DFT results

| crystal | space group | system | functional | remark | result | lab value |
|---|---|---|---|---|---|---|
| 4H-Cu(10-10) slab | P6$_{3}$/mmc | 6.7 Å thin film | DFT-PBE | - | surface energy per unit area 1.36 J m⁻² | Cu (Fm-3m): mean surface energy 1.7 J/m² (approximate, solid-vapour) |
| In8AsP3Sb4 | P3m1 | - | PET-OMAD-S (machine-learned potential) | - | enthalpy of formation -0.09 eV/atom | - |
| ZrTi2N3 | P-3m1 | (10-10) surface, 8.0 Å film | DFT (r2SCAN) | - | workfunction 4.02 eV | - |
| HfTi$_{3}$ | P4/mmm | - | DFT-PBEsol | - | electronic density of states near the Fermi level (within about 0.2 eV) 1.801 states/eV per atom | - |
| SnGeS$_{4}$ | P2/m | two-dimensional structure, 2-layer stack | PBE0@PBE | - | theoretical direct band gap 2.573 eV | - |
| InGaSe$_{2}$ | P-3m1 | two-dimensional structure, 2-layer stack | PBE+D3(BJ) | - | EA 4.40 eV | - |
| ZrTiC$_{2}$(11-20) slab | R-3m | 6.4 Å thin film | DFT-PBEsol | - | workfunction 3.36 eV | - |
| FeGa$_{3}$ | P4$_{2}$/mnm | - | DFT-PBE | - | cell length a 6.281 angstrom; unit-cell edge length c 6.581 angstrom | a = 6.263, c = 6.555 Å (diffraction) |
| SnS$_{2}$ | - | neutral S-on-Sn antisite in a sheet, 36 atoms/cell | DFT-PBEsol | - | separation of the outermost nuclei along the surface normal 2.939 angstrom; avg. 1NN radial relaxation around the defect (+ outward, − inward) -0.124 angstrom; maximum host-atom displacement 0.131 angstrom | - |
| SnCSi$_{4}$ | Cm | - | LAK | - | electronic density of states near the Fermi level (within about 0.4 eV) 0.126 states/eV per atom | - |
| HfTa3C4 | Pm-3m | neutral Ta vacancy, 32-atom cell | DFT (r2SCAN) | - | avg. 1NN radial relaxation around the defect (+ outward, − inward) 0.067 angstrom; maximum host-atom displacement 0.088 angstrom | - |
| C | Fd-3m | (111) surface, 12.4 Å film, hydrogen-capped | PET-OMat-S (machine-learned potential) | - | surface energy referenced to the bulk and molecular H$_{2}$ -1.005 J m⁻² | - |
| alpha-WO$_{3}$ | P4/nmm | - | DFT (LDA) | - | enthalpy of formation -2.54 eV/atom | WO3 (P21/c): formation enthalpy -200.84 kcal/mol (298 K) |
| HfZr$_{2}$TiO$_{8}$ | I-4 | - | DFT-PBE | - | enthalpy of formation -3.35 eV/atom | - |
| In$_{8}$AlGaP$_{2}$As$_{8}$ | Pm | - | PET-OMat-S (machine-learned potential) | - | speed of sound (longitudinal, polycrystalline) 4.250 km/s; transverse sound velocity v$_{t}$ of the polycrystalline aggregate 2.386 km/s; Debye temperature (elastic) 261.0 K | - |
| VTaTe$_{4}$ | P2/m | two-dimensional structure, 1-layer-thick film | HSEsol | - | theoretical band gap E$_{g}$ 0.00 eV | - |
| NbWS$_{4}$ | P-6m2 | substitutional Cl impurity at the S site (next to 3 Nb), 6.25% Cl doping | PBE+D3(BJ) | - | cell length a 3.220 angstrom; unit-cell edge length c 12.05 angstrom; average distance from the impurity site to the 3 nearest atoms 2.531 angstrom; volume change per atom 0.253 % | - |
| Au(110) slab | Fm-3m | 8.7 Å thin film | DFT-PBE | - | electronic density of states near the Fermi level (within about 0.2 eV) 0.324 states/eV per atom | - |
| Ge$_{3}$Si$_{5}$ | P3m1 | substitutional B impurity at the Si site (site 3 of 5), 1 of 20 replaced | DFT-PBEsol | - | theoretical energy gap between occupied and unoccupied states 0.000 eV | - |
| GeSiO$_{4}$(010) slab | P2$_{1}$/c | 4.4 Å thin film | DFT-PBE | - | surface energy per unit area 0.77 J m⁻² | - |
| TaSiC$_{2}$(11-20) slab | R3m | 9.6 Å thin film | rev-vdW-DF2 | - | workfunction 4.28 eV | - |
| In$_{2}$GaAlAs$_{4}$(010) slab | Cm | 8.3 Å thin film | DFT (r2SCAN) | - | EA 3.92 eV | - |
| LiZnPS$_{4}$ | I-4 | substitutional Sn impurity at the P site, 1 of 5 replaced | mBJ | - | total magnetic moment per cell 1 μ_B; largest single-site spin moment (m$_{max}$) 0.138 μ_B | - |
| FeCoNi$_{2}$(110) slab | Pmmm | 4.0 Å thin film | DFT-PBEsol | - | surface energy per unit area 2.39 J m⁻² | - |
| WTiS2Te2 | P-6m2 | Se substituting for Te, 1 in 8 | PBE+D3(BJ) | - | cell length a 3.259 angstrom; unit-cell edge length c 13.36 angstrom; average distance from the impurity site to the 3 nearest atoms 2.498 angstrom; volume change per atom -0.254 % | - |
| GaBP$_{2}$ | R3m | neutral P-on-Ga antisite, supercell size: 28 atoms, reference: pure elements | PBEsol+D3(BJ) | doubtful: it includes the strain energy of another functional's geometry | E$_{form}$ 1.19 eV | - |
| beta-WP$_{2}$(010) slab | - | 5.6 Å thin film | DFT-PBE | - | workfunction 5.07 eV | - |
| (11-20)-oriented sodium bismuth fluoride surface | #166 | 4.1 Å film | DFT-PBE | - | mean distance to the closest neighbouring atom 2.224 angstrom; slab thickness d between the centres of the outermost atoms 2.034 angstrom; minimum interatomic distance 2.203 angstrom | - |
| HfZrO4 | P-4m2 | neutral O vacancy (next to 2 Zr), 24-atom cell, from the pure elements | DFT-PBE | - | E$_{form}$ 5.87 eV | - |
| ScInN$_{2}$ | R-3m | substitutional Mg impurity at the In site, +1.6% equibiaxial strain in (0001) ∥ cubic {111}, replacing 1 in every 7 | MACE-MPA-0 (machine-learned potential) | - | energy of substitution -2.68 eV | - |
| CdPtF$_{6}$ | R-3 | substitutional Ga impurity at the Cd site, 1 of 4 replaced | DFT-PBEsol | doubtful | total magnetic moment per cell 1 μ_B | - |
| Sn$_{2}$GeSi$_{3}$N$_{8}$ | Pm | - | HSE06@PBE | - | theoretical band gap E$_{g}$ 3.33 eV | - |